{"formula": "Ba2YAg3Bi4", "sg": "P-4m2", "xc": "r2SCAN", "near-Fermi-level density of states (DOS, window half-width ≈ 0.4 eV) [states/eV per atom]": 0.400}
{"formula": "FePdNi4", "sg": "C2/m", "case": "(110) surface, 9.6 Å film", "xc": "LDA", "remark": "doubtful: it includes the strain energy of another functional's geometry", "γ_surf [J/m²]": 3.11}
{"formula": "MgPtPdGe (110) surface", "sg": "F-43m", "case": "4.4-Å-thick slab", "xc": "PBEsol", "γ_surf [J/m²]": 0.91}
{"formula": "indium monotelluride (InTe)", "sg": "I4/mcm", "case": "(101) slab, 10.8-Å-thick slab", "experiment": "bulk InTe (tetragonal TlSe-type, I4/mcm): band gap 0.4 eV (77 K, scanning tunnelling spectroscopy)", "xc": "PBEsol", "calculated band gap [eV]": 0.00}
{"formula": "TiNbRu2", "sg": "P4/mmm", "xc": "PBEsol", "volume per atom [Å^3/atom]": 14.8}
{"formula": "La8Ag2Al", "sg": "C2/m", "xc": "optB86b-vdW", "calculated band gap [eV]": 0.00}
{"formula": "Nb3WO6", "sg": "P1", "case": "neutral H interstitial, 30-atom cell, from the pure elements", "xc": "r2SCAN", "remark": "doubtful: the cells may differ in a second way, such as a distortion that only some of them made, so their differences needn't come from the stated change", "formation enthalpy [eV]": 0.04}
{"formula": "Sc3Cu (010) surface", "sg": "Pnma", "case": "13.0-Å-thick slab", "xc": "r2SCAN", "γ_surf [J/m²]": 1.54}
{"formula": "stannite Ag2CdGeSe4", "case": "Ni-on-Ag substitution (Ni_{Ag}), 1/10 substitution", "xc": "r2SCAN+rVV10", "net spin magnetic moment per cell [μ_B]": 1.074, "max. atomic spin moment ms [μ_B]": 0.890}
{"formula": "Sr2LaTe3", "case": "(11-20) film, about 9 Å thick ({110} on the underlying cubic axes), with Ca for the outermost Sr", "xc": "HISS+SOC", "remark": "doubtful: this k-mesh is coarse for a metal", "vacuum work function [eV]": 2.92}
{"formula": "In2Si2O7", "sg": "Fd-3m", "experiment": "a = 9.413 Å (powder, X-ray diffraction)", "xc": "r2SCAN", "cell parameter a [angstrom]": 9.442}
{"formula": "Fe2Co3Pd3", "sg": "P-1", "xc": "HSE06", "calculated band gap [eV]": 0.00}
{"formula": "YAu2Ga2", "sg": "P4/nmm", "case": "(100) surface, 6.4 Å film", "xc": "r2SCAN", "near-Fermi-level density of states (DOS, window half-width ≈ 0.2 eV) [states/eV per atom]": 0.649}
{"formula": "Mg3HfTi2N6 (010) surface", "sg": "C2/m", "case": "9.2-Å-thick slab", "xc": "PBEsol", "ionization potential [eV]": 4.42}
{"formula": "AlIn2GaTeSeS2", "sg": "Pm", "xc": "HSE06", "calculated band gap [eV]": 1.65}
{"formula": "Sc5GeTe4", "sg": "I4/m", "xc": "HSE12s+SOC", "calculated band gap [eV]": 0.00}
{"formula": "LiTaCoGa", "sg": "F-43m", "xc": "mBEEF", "electron effective mass [mₑ]": 3.14}
{"formula": "Ca3BPO3", "sg": "P63/mmc", "case": "Ni-on-B substitution (Ni_{B}), 1/6 substitution", "xc": "r2SCAN", "substitution energy E_sub [eV]": 6.73}
{"formula": "NaCoNi2O6", "sg": "C2/m", "case": "N-on-O substitution (N_{O}) (site 1 of 2), 1/30 substitution", "xc": "HSE06", "cell parameter a [angstrom]": 4.799, "lattice parameter b [angstrom]": 8.307, "unit-cell edge length c [angstrom]": 5.916, "average bond length at the dopant site (3 nearest neighbors) [angstrom]": 1.807, "change in average atomic volume [%]": 0.391}
{"formula": "MnCu14Zn", "sg": "Amm2", "case": "neutral vacant Cu site (Va_{Cu}) (site 6 of 7), cell size N_atoms = 48", "xc": "r2SCAN+rVV10", "near-Fermi-level density of states (DOS, window half-width ≈ 0.4 eV) [states/eV per atom]": 0.337, "spin polarization ratio near the Fermi energy [%]": -14.19, "net spin magnetic moment per cell [μ_B]": 12.72, "max. atomic spin moment ms [μ_B]": 3.974}
{"formula": "SnSb3", "sg": "Pmm2", "case": "Si-on-Sb substitution (Si_{Sb}) (next to 2 Sb and 4 Sn), 1/24 substitution", "xc": "r2SCAN", "remark": "doubtful: the cells may differ in a second way, such as a distortion that only some of them made, so their differences needn't come from the stated change", "near-Fermi-level density of states (DOS, window half-width ≈ 0.4 eV) [states/eV per atom]": 0.413}
{"formula": "InNbO3", "sg": "R-3", "case": "freestanding sheet, 1L", "xc": "rVV10", "cleavage energy [J/m²]": 0.35}
{"formula": "Ca3Mg4Ge4", "sg": "C2/m", "case": "Al substituting for Ge (6-fold site), 1 in 12", "xc": "HSE06", "near-Fermi-level density of states (DOS, window half-width ≈ 0.4 eV) [states/eV per atom]": 0.156}
{"formula": "FeCo4", "sg": "I4/m", "experiment": "Fe0.2Co0.8 (alloy): saturation moment per atom 1.95 μB", "xc": "HSE06", "magnetic moment per atom [μB/atom]": 2.24}